Simulation summary

| compound | symmetry | observed | method | volume per atom [Å3/atom] |
|---|---|---|---|---|
| HfRhIr2 intermetallic | P4/mmm, no. 123 | - | r²SCAN | 15.2 |
| Na3Pt2 intermetallic | R-3c, no. 167 | - | r²SCAN | 21.0 |
| BaGaO3 (barium gallium oxide) | Cmcm, no. 63 | - | r²SCAN | 13.8 |
| Y2Cu3Zn14 intermetallic | R-3m, no. 166 | - | r²SCAN | 15.0 |
| Ra2SrMoO6 (radium strontium molybdenum oxide) | I4/m, no. 87 | - | r2SCAN+U | 16.3 |
| epsilon-Ag3Sn | Pmmn, no. 59 | volume = 18.49 Å³/atom (diffraction) | r2SCAN+rVV10 | 18.4 |
| LiCu2Al4 intermetallic | R-3m, no. 166 | - | r²SCAN | 14.3 |
| LiIn3GaP3TeS | P2, no. 3 | - | r2SCAN+rVV10 | 24.9 |
| Ba3Y4O9 (barium yttrium oxide) | R3, no. 146 | - | GGA-PBEsol | 16.7 |
| WFeSi (tungsten iron silicide) | F-43m, no. 216 | - | r2SCAN+rVV10 | 13.9 |
| PdP3 (palladium triphosphide) | Im-3, no. 204 | - | r²SCAN | 17.1 |
| YZrCoNiSb2 | R3m, no. 160 | - | r²SCAN | 19.8 |
| PtGa2O5 (platinum gallium oxide) | C2/c, no. 15 | - | HSE | 10.3 |
| Tl2Ca2Pb2Mg3Ge4Se16 | I-42d, no. 122 | - | HSE | 27.4 |
| Tl2AgAuGe2Te6 | C2/c | - | r²SCAN | 33.5 |
| Be2ClF7 | Cc, no. 9 | - | r2SCAN+rVV10 | 13.2 |
| AgZn2BO4 | I-42m, no. 121 | - | HSE | 10.5 |
| HgS (mercury sulfide) | Pnma, no. 62 | HgS (F-43m): volume = 25.05 Å³/atom (diffraction) | r²SCAN | 25.9 |
| CsSn2Cl6 (cesium tin chloride) | Fm-3m, no. 225 | - | r2SCAN+rVV10 | 33.6 |
| DyMg2Rh3 intermetallic | P4/mmm, no. 123 | - | r²SCAN | 16.4 |
| Mn5Fe2H13 (manganese iron hydride) | P-31c, no. 163 | - | r²SCAN | 7.4 |
| BaCu2O4 | I41/a | - | HSE06+D3 | 12.8 |
| Be3SiAs2Te2 | Pmma | - | r2SCAN+rVV10 | 20.6 |
| Tl2MgGeSe4 | C2/c, no. 15 | - | r2SCAN+rVV10 | 28.5 |
| BeTiO3 | R-3 | - | r2SCANh | 9.6 |
| Th3P4-type Nd3Se4 | - | - | r2SCAN+rVV10 | 25.2 |
| Mg7NiO8 | P4/mmm | - | r2SCAN+U | 9.3 |
| YIr(BO3)2 | R-3, no. 148 | - | r²SCAN | 10.5 |
| Pb3Mn2V2SiO12 | I4_1/acd, no. 142 | - | r2SCAN+U | 13.3 |
| Be2Nb2O7 (beryllium niobium oxide) | C2/c, no. 15 | - | HSE | 11.1 |
| Ni3Ge (nickel germanide) | P6_3/mmc, no. 194 | - | r²SCAN | 11.0 |
| TmHF2 | P-3m1 | - | r²SCAN | 13.2 |